Within MACE-MPA-0+D3(BJ) (machine-learned potential), orthorhombic LiCH3O3 (Pna21) (biaxial ε∥ = -1%, (001) plane) is found to have a cell volume per atom of 9.8 Å³ per atom.
Within LDA, luzonite AlGa3As4 (P-43m) is found to have a cell volume per atom of 22.2 Å³ per atom.
hexagonal BaCu (P63/mmc) (biaxial ε∥ = +1.2%, (11-20) plane) was studied in PBE, where its cell volume per atom equals 37.1 Å³ per atom.
rhombohedral PbGeCSi (R3m) (at 4 GPa) was studied in SevenNet-l3i5 (machine-learned potential), where its cell volume per atom equals 17.7 Å³ per atom.
Within r2SCAN, orthorhombic WMoGeSi3 (Amm2) is found to have a cell volume per atom of 13.8 Å³ per atom.
monoclinic HfNbNO3 (P21) (biaxial ε∥ = -1.5%, (001) plane) was studied in SevenNet-l3i5 (machine-learned potential), where its cell volume per atom equals 11.3 Å³ per atom.
cubic MgZrRuZn (F-43m) was studied in SevenNet-l3i5 (machine-learned potential), where its cell volume per atom equals 17.1 Å³ per atom.
PbHfO3 (P4mm) was studied in PBE, where its cell volume per atom equals 14.6 Å³ per atom. When PbHfO3 (Pbam) is measured, the volume is 14.12 Å³/atom (diffraction).
Within rev-vdW-DF2, SiSeH2 (P4/mmm) is found to have a cell volume per atom of 13.8 Å³ per atom.
orthorhombic Ti3VSi4 (Pmmm) (uniaxially strained by -1.2% along [100]) was studied in PBEsol, where its cell volume per atom equals 13.7 Å³ per atom.
wurtzite InSb (biaxial ε∥ = -1.5%, (0001) plane) was studied in PET-OMAD-S+D3(BJ) (machine-learned potential), where its cell volume per atom equals 32.7 Å³ per atom. When unstrained InSb (F-43m) is measured, the volume is 33.85 Å³/atom (diffraction).
Within PBE+U, monoclinic MnWO4 (P2/c) (alternating spin-up and spin-down (001) planes) is found to have a cell volume per atom of 12.0 Å³ per atom. Experiment gives MnWO4 (P2/c) a volume of 11.58 Å³/atom (diffraction).
Sc4InN5 (C2/m) (+1% biaxial strain in the (001) plane) was studied in SevenNet-l3i5 (machine-learned potential), where its cell volume per atom equals 12.0 Å³ per atom.
Within PBE+U, GeMnAlO4 (Pnma) is found to have a cell volume per atom of 11.8 Å³ per atom.
Within PET-MAD-S 1.6 (machine-learned potential), In2Ga3AlAs6 (Cm) is found to have a cell volume per atom of 24.7 Å³ per atom.
Within PBEsol, orthorhombic Ti2TaAl3 (Pmmm) (biaxial ε∥ = +2%, (100) plane) is found to have a cell volume per atom of 16.4 Å³ per atom.
hexagonal AgCl (P63/mmc) was studied in r2SCAN, where its cell volume per atom equals 25.3 Å³ per atom. Experiment gives AgCl (Fm-3m) a volume of 21.33 Å³/atom (diffraction).
Fe2Co2Pd (I4mm) (+0.75% biaxial strain in the (100) plane) was studied in LDA, where its cell volume per atom equals 11.4 Å³ per atom.
Within r²SCAN+D3(BJ), monoclinic Hf2ZrTiS2Se6 (Cm) (biaxial ε∥ = +1.5%, (100) plane) is found to have a cell volume per atom of 24.3 Å³ per atom.
Within PBEsol, rhombohedral PdNiGe4 (R-3m) is found to have a cell volume per atom of 16.5 Å³ per atom.
monoclinic TiVGe2Si2 (C2) was studied in PET-OMat-S (machine-learned potential), where its cell volume per atom equals 14.5 Å³ per atom.
Within PBE, BaSrMo2O6 (P4/mmm) (-1.2% biaxial strain in the (001) plane) is found to have a cell volume per atom of 13.1 Å³ per atom.
trigonal VSSe (P3m1) (biaxial ε∥ = -2%, (0001) plane) was studied in PBE+D3(BJ), where its cell volume per atom equals 17.3 Å³ per atom.
Within PBE+D3(BJ), rock salt NaBr (Fm-3m) (biaxial ε∥ = -3.6%, (001) plane) is found to have a cell volume per atom of 24.1 Å³ per atom. When unstrained NaBr (Fm-3m) is measured, the volume is 26.65 Å³/atom (305 K, diffraction).
Within LDA, rhombohedral BiOF (R-3m) is found to have a cell volume per atom of 15.0 Å³ per atom. In the lab, BiOF (P4/nmm) shows a volume of 14.57 Å³/atom (diffraction).
Al8As7Sb (Pm) (-1.2% uniaxial strain along [010]) was studied in r2SCAN, where its cell volume per atom equals 23.5 Å³ per atom.
monoclinic Cd2Zn2S3Se (Pm) was studied in PBE, where its cell volume per atom equals 23.8 Å³ per atom.
monoclinic Sn4GeSi3 (Pm) (uniaxially strained by -1% along [010]) was studied in PBE, where its cell volume per atom equals 28.2 Å³ per atom.
monoclinic B3Al2Sb5 (C2) was studied in r2SCAN, where its cell volume per atom equals 22.3 Å³ per atom.
tetragonal ZrWTe8 (P422) was studied in PET-OMat-S (machine-learned potential), where its cell volume per atom equals 30.4 Å³ per atom.
Within revPBE+D3(BJ), CuAu-ordered GaInP2 (P-4m2) is found to have a cell volume per atom of 22.5 Å³ per atom.
In2Ga2SSe3 (P3m1) (-1% biaxial strain in the (0001) plane) was studied in PET-OMat-S+D3(BJ) (machine-learned potential), where its cell volume per atom equals 25.7 Å³ per atom.